When Al3NAs2 [P3m1, trigonal] is calculated with r²SCAN, the volume is 18.4 Å³ per atom.
When ZnMgO2 [C2/m, monoclinic] (at 5 GPa) is calculated with r²SCAN, the longest distance from Zn to its first shell of neighbours is 2.120 Å and the change in volume is -2.563 %.
When Mo3V [Fm-3m, cubic] is calculated with PET-OMat-S (machine-learned potential), the longitudinal speed of sound in a polycrystal is 6.225 km/s, the transverse speed of sound in a polycrystal is 3.153 km/s and the elastic Debye temperature is 425.3 K.
When BiAgMg [P4/nmm, tetragonal] is calculated with PBEsol, the density of states within about 0.2 eV of the Fermi level is 0.198 states/eV per atom, the shear modulus (Hill average) is 9.48 GPa, the Young's modulus (Hill average) is 26.88 GPa, the elastic constant C11 is 85.91 GPa, the elastic constant C12 is 23.91 GPa and the elastic constant C13 is 47.93 GPa.
We ran r2SCAN-L on Sc3Sb2 [R-3m, rhombohedral] and found that its calculated band gap is 0.00 eV.
When SrLi2Se2 [P-3m1, trigonal] is calculated with PBEsol, the elastic constant C13 is 23.74 GPa, the elastic constant C33 is 77.72 GPa, the elastic constant C44 is 29.79 GPa, the Poisson's ratio (Hill average) is 0.219, the longitudinal speed of sound in a polycrystal is 4.447 km/s and the transverse speed of sound in a polycrystal is 2.667 km/s.
We ran MS1 on AsNO [P32, trigonal] and found that its energy of formation is -0.14 eV per atom.
When BSeCl [Amm2, orthorhombic] (+1% uniaxial strain along [010]) is calculated with PET-OMAD-S+D3(BJ) (machine-learned potential) (remark: doubtful: it relaxed to a cell whose proportions differ from the given one's by over 8%), the energy relative to the unstrained cell is 0.103 meV/atom and the uniaxial stress, positive in tension is 0.163 GPa.
When PbSnMg2PAs3 [P1, triclinic] is calculated with HISS, the volume is 27.2 Å³ per atom.
When Pd5Sr [P6/mmm, hexagonal] is calculated with r2SCAN+rVV10, the density of states within about 0.2 eV of the Fermi level is 0.876 states/eV per atom.
We ran PBEsol on CuScOS [P4/nmm, tetragonal] and found that its elastic Debye temperature is 380.0 K.
We ran HSE12s on PbSi3CGe3 [Amm2, orthorhombic] (+2.25% biaxial strain in the (010) plane, other dimensions held) and found that its density of states within about 0.2 eV of the Fermi level is 0.218 states/eV per atom, its energy relative to the unstrained cell is 9.069 meV/atom and its mean in-plane stress, positive in tension is 3.246 GPa.
When Al9NiTi2 [P-1, triclinic] is calculated with optB86b-vdW, the density of states within about 0.4 eV of the Fermi level is 0.478 states/eV per atom.
When Zn2CsBO3Cl2 [R32, rhombohedral] is calculated with PBEsol, the static permittivity is 5.1.
When AlIn5As6 [P-4m2, tetragonal] (on the lattice of In5AlP6) is calculated with HSE06, the calculated band gap is 1.34 eV.
When PbMg2SiSb4 [I-4, tetragonal] (+1.6% biaxial strain in the (001) plane) is calculated with PET-MAD-S 1.6+D3(BJ) (machine-learned potential) (remark: without LO-TO splitting), the top optical phonon is 329 cm⁻¹.
We ran PBEsol on NiAgNbTa [P4mm, tetragonal] and found that its energy of formation is 0.07 eV per atom.
We ran optB88-vdW on B2BrI5 [Pm, monoclinic] (at 6 GPa) and found that its lowest optical phonon at the zone centre (negative if imaginary) is 53.94 cm⁻¹.
We ran PET-OMat-S (machine-learned potential) on Pd5SiP [P4/mmm, tetragonal] and found that its elastic constant C44 is 59.35 GPa, its Poisson's ratio (Hill average) is 0.357, its longitudinal speed of sound in a polycrystal is 5.049 km/s, its transverse speed of sound in a polycrystal is 2.383 km/s and its elastic Debye temperature is 325.0 K.
When CrMgO4 [I41/amd, tetragonal] is calculated with r²SCAN, the hole mass (harmonic mean over directions) is 3.347 m_e.
When Ni6CuNb [Cmmm, orthorhombic] is calculated with PET-OMat-S (machine-learned potential) (remark: without LO-TO splitting), the top optical phonon is 269 cm⁻¹.
We ran rVV10+U on cubic perovskite FeSrO3 and found that its density of states within about 0.2 eV of the Fermi level is 0.203 states/eV per atom, its spin polarisation near the Fermi level is 27.77 % and its largest spin moment on one atom is 3.568 μB. Experiment gives it an ordered moment of 2.7 μB (cubic perovskite, for Fe, 77 K, stoichiometric, helical order).
We ran r²SCAN on SnCdCu2S2Te2 [Fmm2, orthorhombic] and found that its volume is 25.5 Å³ per atom.
We ran PET-OMat-S (machine-learned potential) on GaAlIn3Sc3N8 [P2/m, monoclinic] and found that its bulk modulus is 179 GPa.
When GaAlPSb [Cc, monoclinic] is calculated with PET-OMAD-S+D3(BJ) (machine-learned potential), the volume is 23.3 Å³ per atom.
We ran MACE-MPA-0 (machine-learned potential) on ZrBaS3 [Cmmm, orthorhombic] and found that its volume is 25.9 Å³ per atom.
We ran HSE06 on Ti2TaMoNb2C6 [C2] (-1.5% biaxial strain in the (001) plane) and found that its calculated band gap is 0.00 eV.
When rock-salt SrO [Fm-3m] is calculated with PBEsol, the volume is 16.9 Å³ per atom. In the lab, it shows a volume of 17.19 Å³/atom (298 K, diffraction).
When CoSrO6I [P312, trigonal] is calculated with PBEsol, the volume is 13.1 Å³ per atom.
When ZnCaSi3 [I4mm, tetragonal] is calculated with PET-MAD-S 1.6 (machine-learned potential), the lowest optical phonon at the zone centre (negative if imaginary) is 73.28 cm⁻¹.
When GaRu3Sc2 [Cmmm, orthorhombic] is calculated with HSE06, the calculated band gap is 0.00 eV.
When LaReSi2 [Cmcm] is calculated with HSE06, the lowest optical phonon at the zone centre (negative if imaginary) is 58.27 cm⁻¹.